compound & symmetry & theory & remark & volume [Å³/atom] & experiment \\
\hline
triclinic Sn3SiS4Se4 & No. 1 & MACE-MPA-0 (machine-learned potential) & - & 30 & - \\
tetragonal Sr2ScVO6 & No. 87 & DFT-PBE & - & 12 & - \\
monoclinic Pb6S5Se & No. 10 & PET-MAD-S 1.6 (machine-learned potential) & - & 27 & - \\
monoclinic In2GaAl2AsSb4 & No. 5 & DFT-PBEsol & - & 30 & - \\
karrooite (MgTi2O5) & Cmcm & SevenNet-l3i5 (machine-learned potential) & - & 12 & volume = 11.37 Å³/atom (diffraction) \\
orthorhombic PtNiGeSi & No. 31 & MACE-MPA-0 (machine-learned potential) & - & 15 & - \\
tetragonal Sr2CaMgF8 & No. 139 & PET-MAD-S 1.6 (machine-learned potential) & - & 14 & - \\
monoclinic ordered Al1.5Ga0.5O3 & No. 8 & DFT-PBE & - & 10 & - \\
tetragonal TiZrSi2O8 & No. 82 & DFT (r2SCAN) & - & 9 & - \\
tetragonal ordered ZnTe0.5Se0.5 & No. 115 & DFT (r2SCAN) & - & 26 & - \\
rhombohedral ZnCl2 & No. 166 & rev-vdW-DF2 & - & 21 & ZnCl2 (P21/c): volume = 25.10 Å³/atom (diffraction) \\
Bi2Sb2S3Te3 & C2/m & PBE+D3(BJ) & - & 29 & - \\
In3NPAs & P3m1 & DFT-PBE & - & 24 & - \\
SnC3Si8 & Cm & PET-OMAD-S (machine-learned potential) & - & 15 & - \\
cubic Ge5C3 & No. 215 & DFT (r2SCAN) & - & 14 & - \\
rhombohedral ordered PdTe0.25Se1.75 & No. 146 & PET-OMAD-S (machine-learned potential) & - & 20 & - \\
Sn5Si2Ge3 & R3m & DFT-PBEsol & - & 28 & - \\
D023 HfAl3 & I4/mmm & DFT-PBE & doubtful: it relaxed to a cell whose proportions differ from the given one's by over 8% & 17 & - \\
Sn3GeO8 & P2 & DFT-PBEsol & - & 11 & - \\
trigonal Zn6Se2STe3 & No. 157 & WC & - & 25 & - \\
tetragonal K2Li2HfTiN4 & No. 121 & PET-OMat-S (machine-learned potential) & - & 17 & - \\
cubic Cu2O & No. 224 & SevenNet-l3i5+D3(BJ) (machine-learned potential) & - & 13 & volume = 12.97 Å³/atom (diffraction) \\
cubic La3ZnO4 & No. 215 & DFT-PBEsol & - & 22 & - \\
tetragonal FeCoPt6Ni4 & No. 139 & DFT-PBEsol & - & 13 & - \\
triclinic ZnCd3Ge2Si2O12 & No. 1 & DFT (r2SCAN) & - & 10 & - \\
tetragonal ordered Hf0.5Zr0.5N & No. 123 & DFT-PBEsol & - & 12 & - \\
MnP-type CrP & - & DFT-PBEsol & - & 12 & volume = 12.47 Å³/atom (diffraction) \\
TaW & C2/m & DFT-PBEsol & - & 17 & - \\
CsCl-type LiHg & Pm-3m & DFT (r2SCAN) & - & 18 & volume = 17.76 Å³/atom (diffraction) \\
trigonal Ga3PAs2 & No. 156 & PET-OMat-S (machine-learned potential) & - & 23 & - \\
orthorhombic WReCo2P2 & No. 31 & SevenNet-l3i5 (machine-learned potential) & - & 12 & - \\
PbCaH4 & Pmn21 & DFT-PBE & - & 13 & - \\